1. 1T-SnSe2 in P-3m1, No. 164, shear strain of +3.6% between the [1-100] and [0001] directions: TASK hole effective mass (harmonic mean over directions) 0.967 mₑ
2. Na3PaF8 in I4/mmm, No. 139, -1.2% strain applied along the [001] axis: PBEsol E_strained − E_unstrained 0.534 meV atom⁻¹, uniaxial stress σ (positive in tension) -1.052 GPa
3. hexagonal Ag2O, (0001)-plane biaxial strain: +1.5%: LDA (remark: without LO-TO splitting) top zone-centre optical mode 344 1/cm; vs measured: unstrained Ag2O (Pn-3m): highest zone-centre phonon 540 cm⁻¹ (powder, 300 K, far-infrared absorption)
4. PdPt3Se3Te in Pm, No. 6: PBEsol GH 17.74 GPa, Young's modulus E in the Hill approximation 50.36 GPa
5. In3Al3AsSb5 in Pmm2, -1% biaxial strain in the (001) plane: PBEsol mean atomic volume 30.3 Å^3/atom
6. MgZnPI, sheet, +2% uniaxial strain in its plane, at right angles to a shortest lattice vector: PBE+D3(BJ) (remark: doubtful) electron affinity 2.17 eV
7. TiSi2O6 in C222, No. 21, P2 atomic arrangement with 67% mixed pairs: HSE06 calculated energy band gap 5.80 eV
8. α-GaF3: PET-OMat-S+D3(BJ) (machine-learned potential) C44 60.85 GPa, Poisson's ratio (Voigt–Reuss–Hill average) 0.123, speed of sound (longitudinal, polycrystalline) 4.751 km s⁻¹, vt (polycrystal) 3.115 km s⁻¹, elastic Debye temperature θD 444.7 K
9. TiPtNi2Si8 in Cmmm, No. 65: PET-OMat-S (machine-learned potential) (remark: without LO-TO splitting) top zone-centre optical mode 365 1/cm
10. InAlPSb in Pmm2, No. 25, shear strain of +3% between the [010] and [100] directions: LAK calculated lowest direct bandgap 0.677 eV
11. GeBiSbTe4, free-standing 2D crystal: PBE (remark: doubtful) electron affinity 4.90 eV
12. Sn2Si3 in C2/m, No. 12: PET-MAD-S 1.6 (machine-learned potential) mean atomic volume 25.4 Å^3/atom
13. HfMoPt8 in P-1, No. 2: PBE DOS within ~0.2 eV of EF 1.019 states/eV per atom
14. RuIrNiSi6 in I4mm, No. 107, pressurized to 4.5 GPa: PBEsol mean atomic volume 14.0 Å^3/atom
15. MgCdS2 in R3m, No. 160, (0001)-plane biaxial strain: -2%: PBEsol conduction-band effective mass 0.19 mₑ
16. Y3GeN3O2 in Fmm2, No. 42, same cell size and shape as La3GeN3O2: r2SCAN (remark: doubtful: a control may not isolate what it is meant to, or may not be quite as described) hole effective mass (harmonic mean over directions) 1.692 mₑ
17. Ga7As6Sb in R3m: PBE (remark: doubtful: it includes the strain energy of another functional's geometry) formation energy per atom -0.29 eV atom⁻¹
18. NaAu4Sb2 in R-3m, No. 166: PBE DOS within ~0.2 eV of EF 0.270 states/eV per atom
19. Ge3Sn3N8 in Pm, No. 6, -1% strain applied along the [001] axis: PBE mean atomic volume 14.8 Å^3/atom
20. YRe2FeO8 in P2/c, No. 13: PBE+U unit cell dimension a 5.281 Å, length of lattice vector b 5.639 Å, unit cell dimension c 10.72 Å, β angle of the conventional unit cell 112.7 degrees
21. HfWCN in R3m, No. 160, pressurized to 5 GPa: PBE DOS within ~0.2 eV of EF 0.307 states/eV per atom, average electron speed at the Fermi level 6.516 10⁵ m/s
22. LaNdH6 in R-3m, No. 166, (0001)-plane biaxial strain: +1.5%: LDA magnetic moment per atom 0.39 μB/atom
23. CuGaO2 in Pna21, -1% biaxial strain in the (100) plane: PBEsol calculated lowest direct bandgap 0.193 eV; vs measured: unstrained CuGaO2 (Pna21): band gap 1.47 eV (powder, diffuse reflectance absorption edge)
24. CoPdF4 in Cmmm, No. 65, (001)-plane biaxial strain: +1%: PBE mean atomic volume 13.3 Å^3/atom